Simulation summary

According to r2SCAN+rVV10, Na2AgNbSe4 (C2) has a magnetic moment of 0.00 μB per atom.
According to the learned potential PET-MAD, at its own relaxed structure and not DFT's, Rb$_2$STe$_2$Ti (No. 36) has a volume in a learned potential, at its own relaxed structure of 37.36 Å³ per atom, a formation energy in a learned potential, at its own relaxed structures of -1.272 eV per atom and an energy above rivals in a learned potential, at its own relaxed structures of 46 meV per atom.
At the Boltzmann equation in PET-MAD, on a structure that the potential relaxed and DFT didn't level, LuAlTeO6 (P312) (temperature: 300) shows a mean lattice thermal conductivity at 300 K by the Boltzmann equation in a learned potential of 11.46 W/(m K), a lattice thermal conductivity in its best direction at 300 K by the Boltzmann equation in a learned potential of 11.81 W/(m K), a lattice thermal conductivity in its worst direction at 300 K by the Boltzmann equation in a learned potential of 10.75 W/(m K), a ratio of the best direction's lattice thermal conductivity to the worst's at 300 K by the Boltzmann equation in a learned potential of 1.10, a mean lattice thermal conductivity with one isotope of each element at 300 K by the Boltzmann equation in a learned potential of 11.55 W/(m K) and a mean width of the phonons, as a share of their frequency, at 300 K by the Boltzmann equation in a learned potential of 0.9 %.
At the r²SCAN level, CsNbO$_6$W (No. 9) shows a hydrostatic piezoelectric coefficient of 23.1 pC/N, a largest piezoelectric shear coefficient of 105.5 pC/N and a largest coupling of a shear thickness vibration of 44.2 %.
According to the Bethe-Salpeter equation (on r2SCAN's bands), AgAlCl$_4$ (No. 82) (gap: HSE06) has a binding energy of the lowest singlet exciton by the Bethe-Salpeter equation of 1.517 eV, a height of the first bright exciton above the lowest singlet of 0.000 meV, a separation of the lowest singlet from the first that isn't dark of 0.000 meV, a total oscillator strength of the first bright exciton of 0.75 per nm³, a best-polarised oscillator strength of the first bright exciton of 2.3 per nm³ and a height of the lowest singlet exciton above the lowest triplet of 520.0 meV.
At the r2SCAN+rVV10 level, H$_4$K$_2$Pd (No. 139) shows a magnetic moment of 0.00 μB per atom.
According to r2SCAN+rVV10, Cs2Pb2ClF5 (Imm2) has a largest coupling of a longitudinal thickness vibration of 15.0 %, a largest longitudinal piezoelectric stress coefficient of 1.01 C/m² and a hydrostatic piezoelectric coefficient of 17.7 pC/N.
At the r²SCAN level, BaCu$_7$P$_{16}$Tl$_3$ (No. 218) shows a formation energy of -0.24 eV per atom.
At the GGA-PBEsol level, Ba$_2$O$_8$Si$_2$Zr (No. 100) shows a volume of 15.1 Å³ per atom.
In experiments on O2Sn (P42/mnm), the volume is 11.92 Å³/atom (diffraction). According to r2SCAN+rVV10, O$_2$Sn (No. 62) has a volume of 12.8 Å³ per atom.
At the r²SCAN level, F$_{22}$GeIn$_3$Lu$_3$ (No. 148) (remark: without LO-TO splitting) shows a highest zone-center phonon of 657 cm⁻¹.
According to r2SCAN+rVV10, KN$_2$Na$_2$Ni$_2$ (No. 65) has a formation energy of -0.16 eV per atom.
According to r²SCAN, InNTiZr (No. 164) has a density of 6.97 g/cm³, an energy above competing phases of 27 meV/atom, a cohesive energy of 5.58 eV/atom and a states at Fermi level of 0.43 per eV per atom.
According to r²SCAN, YNiSi3 (Cmmm) has a spin polarisation of the current, negative for the minority spin of 0.0 %, a lowest plasma frequency of any direction of 2.61 eV, a highest plasma frequency of any direction of 4.88 eV, a resistivity times mean free path of 20.4 10⁻¹⁶ Ω m², a resistivity times mean free path, along the best axis of 15.4 10⁻¹⁶ Ω m² and a resistivity times mean free path, along the worst axis of 49.0 10⁻¹⁶ Ω m².
At the a learned potential, at 300 K with vibrations, on a structure that the potential relaxed and DFT didn't level, MoZn$_9$ (No. 166) shows a volume at 300 K with vibrations by a learned potential of 14.86 Å³ per atom.
According to r²SCAN, B$_4$NbV (No. 71) has a magnetic moment of 0.00 μB per atom.